Computed values

monoclinic Hg4Se3S (Cc) / r2SCAN+D3(BJ) / atomic volume 26.6 Å³/atom
monoclinic Cu8CaBaP4 (C2/m) / PBEsol / atomic volume 15.8 Å³/atom
L12 Co3V, under biaxial strain of +2.4% in the (001) plane / PET-OMat-S (machine-learned potential) / atomic volume 11.1 Å³/atom [lab value: unstrained Co3V (P6/mmm): volume 11.21 Å³/atom (diffraction)]
monoclinic Cu2USr2S5 (C2/m) / SevenNet-0 (machine-learned potential) / atomic volume 21.7 Å³/atom
orthorhombic TiZnCu2S4 (Pmn21) / r2SCAN / atomic volume 18.9 Å³/atom
C11b AlCr2 (I4/mmm), [100] axis strained uniaxially by +1% / PBEsol / atomic volume 12.3 Å³/atom
Sr2Au3Ag4 (Fmmm) / HISS / atomic volume 22.2 Å³/atom
orthorhombic Ag2MgGeTe4 (Ama2) / HSE06 / atomic volume 32.1 Å³/atom
K2NiF4-type dicalcium silicate / PBEsol / atomic volume 10.6 Å³/atom [lab value: Ca2SiO4 (P21/c): volume 12.32 Å³/atom (diffraction)]
trigonal indium selenide bromide (P3m1) / vdW-DF3-opt2 / atomic volume 28.2 Å³/atom
B2SbAs (Cm), +3% uniaxial strain along [100] / PET-OMAD-S (machine-learned potential) / atomic volume 15.9 Å³/atom
W3Pb (Pm-3n), +0.5% biaxial strain in the (111) plane / LDA / atomic volume 16.7 Å³/atom